compound  space group  case  theory  remark  result  lab value
LiPt6Zn  P4/mmm  -  GGA-PBEsol  -  density of electronic states g(E) within roughly 0.2 eV on either side of the Fermi level 0.689 states/eV per atom  -
InSb  -  -  PET-OMAD-S (machine-learned potential)  -  atomic volume 34.6 Å³/atom  volume = 33.85 Å³/atom (diffraction)
ordered Sc0.25Ga0.25Al0.5N  Pm, no. 6  +1.6% biaxial strain in the (001) plane, other dimensions held  GGA-PBE  -  lowest optical phonon frequency at Γ (imaginary shown as negative) 153.8 cm-1; average high-frequency dielectric constant 5.628; directionally averaged long-wavelength refractive index 2.372  -
Rb2KVF6  Fm-3m  -  HSE03  -  magnetic moment per atom 0.20 μB/atom  -
BaMnSe2  R-3m  at 6 GPa  GGA-PBE  -  largest local magnetic moment (spin contribution) 4.197 Bohr magnetons  -
FeSb2S4  Pnma, no. 62  at 9 GPa  GGA-PBEsol  doubtful  atomic volume 17.0 Å³/atom  FeSb2S4 (Pnma) at ambient pressure: volume = 21.77 Å³/atom (diffraction)
Cd3Al  I4/mmm, no. 139  at 8 GPa  GGA-PBE  -  atomic volume 19.0 Å³/atom  -
MgCo6Si6  P6/mmm  -  r²SCAN  -  density of electronic states g(E) within roughly 0.4 eV on either side of the Fermi level 0.387 states/eV per atom  -
C15 HfCo2  Fd-3m  +1% uniaxial strain along [001]  GGA-PBE  -  density of electronic states g(E) within roughly 0.2 eV on either side of the Fermi level 1.278 states/eV per atom; degree of spin polarisation around EF -44.30 %; largest local magnetic moment (spin contribution) 0.767 Bohr magnetons; E(ε) − E(0) 0.721 meV/atom; σ_uniaxial (tensile > 0) 1.857 GPa  -
ordered Hf3Ta0.5Nb0.5C4  C2/m, no. 12  -4.5% biaxial strain in the (001) plane  GGA-PBEsol  -  density of electronic states g(E) within roughly 0.4 eV on either side of the Fermi level 0.229 states/eV per atom; E(ε) − E(0) 99.75 meV/atom; average in-plane stress (tensile positive) -31.14 GPa  -
WCo2  P-3m1, no. 164  -  PW91  -  density of electronic states g(E) within roughly 0.2 eV on either side of the Fermi level 1.276 states/eV per atom; mean Fermi velocity ⟨vF⟩ 2.451 10⁵ m/s; degree of spin polarisation around EF -39.78 %; largest local magnetic moment (spin contribution) 0.406 Bohr magnetons  -
MnNiZn2Te4  Pmm2, no. 25  +2% biaxial strain in the (001) plane  GGA-PBE  doubtful  largest local magnetic moment (spin contribution) 4.058 Bohr magnetons; E(ε) − E(0) 2.917 meV/atom; average in-plane stress (tensile positive) 0.850 GPa  -